| compound | space group | system | method | remark | result | experiment |
|---|---|---|---|---|---|---|
| beta-InSe | P63/mmc | sheet, 1 layer | PBE+D3 | - | calculated smallest direct gap 1.837 eV | InSe (P63/mmc): band gap = 1.34 eV (as the energy of the lowest free exciton, at 17 K, by optical absorption, on a single crystal) |
| SnSiO4 | C2221 | (110) surface, 10.2 Å film | PBE+D3 | - | calculated smallest direct gap 2.696 eV | - |
| ordered CuIn0.5Al0.5O2 | R-3m | - | GGA-PBEsol | - | elastic constant C33 451.1 GPa; elastic constant C44 24.93 GPa; Poisson's ratio (Hill average) 0.355; longitudinal speed of sound in a polycrystal 6.072 km/s; transverse speed of sound in a polycrystal 2.878 km/s; elastic Debye temperature 423.9 K | - |
| NbTa2Hf2C5 | R-3m | B substituting for C (B_C) (next to 3 Nb and 3 Ta), 20% B | r²SCAN | - | density of states within about 0.4 eV of the Fermi level 0.256 states/eV per atom | - |
| titanium(IV) oxide | P6222 | - | HSE | - | calculated widest gap near the Fermi level 5.048 eV; calculated gap between filled and empty levels 5.048 eV | TiO2 (anatase, I41/amd): band gap = 3.2 eV (bulk value) |
| c-boron nitride (110) surface | - | 11.5 Å film | HSEsol | - | calculated band gap 3.84 eV | bulk BN (zincblende, F-43m): band gap = 6.4 eV (300 K) |
| PtPdF6 (11-20) surface | R-3 | 5.3 Å film | GGA-PBE | - | work function 7.74 eV | - |
| Sn2Si2Ge3C (010) surface | Cm | 7.8 Å film | r²SCAN | doubtful: it includes the strain energy of another functional's geometry | surface energy 0.57 J/m² | - |
| NaBiSe2 | Fd-3m | (001) surface, 15.1 Å film | GGA-PBEsol | - | electron affinity 3.61 eV | - |
| Pt6GeSi2 | P-6 | - | PET-MAD-S 1.6 (machine-learned potential) | - | formation energy -0.55 eV per atom | - |
| Ti3TaSi3Ge | Pmm2 | Ga substituting for Ge (Ga_Ge), 1 in 4 | GGA-PBEsol | - | density of states within about 0.4 eV of the Fermi level 0.603 states/eV per atom | - |
| CdMg2Cu3P4 | P-42m | - | SevenNet-0 (machine-learned potential) | - | shear modulus (Hill average) 25.74 GPa; Young's modulus (Hill average) 69.83 GPa; highest zone-centre vibration of the computed cell 351.2 cm⁻¹; energy of mixing from Cu3Cd3P4 and Cu3Mg3P4 in the P-43m structure 2.880 meV/atom | - |
| ordered W0.5Mo0.5N | P3m1 | - | PET-MAD-S 1.6 (machine-learned potential) | - | elastic constant C44 42.60 GPa; Poisson's ratio (Hill average) 0.377; longitudinal speed of sound in a polycrystal 5.520 km/s; transverse speed of sound in a polycrystal 2.457 km/s; elastic Debye temperature 362.1 K | - |
| ordered Ba0.5Sr0.5TiO3 | P4mm | neutral missing O atom (v_O) (site 4 of 4), 30-atom cell, from the pure elements | SevenNet-0+D3(BJ) (machine-learned potential) | - | formation energy 5.08 eV | - |
| Sr2Li2CTe | Pmn21 | neutral interstitial Te (Te_i), 24-atom cell, from the pure elements | revPBE | doubtful: it includes the strain energy of another functional's geometry | formation energy -0.06 eV | - |
| Hf3CN2 | I4/mmm | - | PET-OMAD-S (machine-learned potential) | - | volume 11.7 Å³ per atom | - |
| fluorite-type cobalt disilicide (111) surface | Fm-3m | 12.2 Å film | GGA-PBE | doubtful: it includes the strain energy of another functional's geometry | surface energy 1.58 J/m² | - |
| ordered W0.5Mo0.5S1.5Se0.5 | Cm | isolated sheet, 1 layer | GGA-PBE | - | electron effective mass 0.40 electron masses | - |
| ordered Zn0.5Cd0.5TiO3 | R3 | neutral Zn-on-Cd antisite (Zn_Cd), 40-atom cell, from the pure elements | GGA-PBEsol | - | formation energy -0.47 eV | - |
| cubic lutetium dihydride | - | - | GGA-PBE | - | density of states within about 0.2 eV of the Fermi level 0.195 states/eV per atom; mean Fermi velocity 7.169 10⁵ m/s | - |
| PdPtSi2 (100) surface | Pmn21 | 3.6 Å film | GGA-PBE | - | surface energy 1.14 J/m² | - |
| PbMgO2 (100) surface | P4/nmm | 4.8 Å film | PBEsol+D3(BJ) | doubtful: it includes the strain energy of another functional's geometry | surface energy 1.63 J/m² | - |
| GaAlNAs | P3m1 | (11-20) surface, 3.6 Å film | GGA-PBE | - | mean distance to the nearest neighbour 1.973 Å; distance between the film's outermost nuclei 2.956 Å; shortest distance between two atoms 1.797 Å | - |
| diamond cubic elemental silicon (111) surface | - | 12.6 Å film, hydrogen-capped | rSCAN | - | calculated smallest direct gap 2.045 eV | bulk Si (Fd-3m): smallest direct gap = 3.48 eV |
| cadmium metastannate | C2/m | neutral Sn-on-Cd antisite (Sn_Cd), 30-atom cell, from the pure elements | MACE-MPA-0 (machine-learned potential) | - | formation energy -0.31 eV | - |
| ordered PtSe1.25S0.75 | - | isolated sheet | SevenNet-l3i5 (machine-learned potential) | doubtful: the cell and its end members may not have kept one structure | energy of mixing from PtS2 and PtSe2 as such sheets 3.480 meV/atom | - |
| ordered Si0.5Sn0.25Ge0.25 (110) surface | P4/mmm | 10.9 Å film | GGA-PBEsol | doubtful: it includes the strain energy of another functional's geometry | surface energy 0.49 J/m² | - |
| BiYNa (100) surface | I4/mmm | 4.8 Å film | SevenNet-0 (machine-learned potential) | - | surface energy 0.38 J/m² | - |
| Fe2PBr | P4mm | sheet, 2 layers | LDA | - | density of states within about 0.2 eV of the Fermi level 0.717 states/eV per atom; spin polarisation near the Fermi level -20.91 %; largest spin moment on one atom 2.291 μB | - |
| NbBaO3 | P63/mmc | neutral missing Ba atom (v_Ba) (site 1 of 2), 30-atom cell, from the pure elements | LDA | doubtful | formation energy 3.85 eV | - |
| fcc calcium metal (110) surface | - | 17.4 Å film | WC | - | calculated band gap 0.00 eV | bulk Ca (Fm-3m): band gap = 0 eV (a metal, no gap) |
| NaAgBr2 | R-3m | I substituting for Br (I_Br), 1 in 14 | revTPSS | doubtful: it includes the strain energy of another functional's geometry | substitution energy 0.43 eV | - |